Calculated properties

HSE06@PBE gives orthorhombic Cd3SSeTe (#44) a calculated lowest direct bandgap of 1.149 eV.

PBE0@PBE gives the (110) surface of beta-cristobalite SiO2 (I-42d) (12.5 Å film) a calculated lowest direct bandgap of 6.374 eV. Experimentally, bulk SiO2 (P42/mnm) has an optical gap of 8.75 eV (single crystal, 290 K, optical absorption threshold).

HSE06@PBE predicts that monoclinic WMoO4Br4 (#6) has a calculated lowest direct bandgap of 2.236 eV.

HSE06 hybrid DFT predicts that the zinc-blende AlN(110) surface (4.6 Å film) has a calculated lowest direct bandgap of 3.350 eV. Experiment gives AlN (F-43m) a smallest direct gap of 5.93 eV (film, spectroscopic ellipsometry).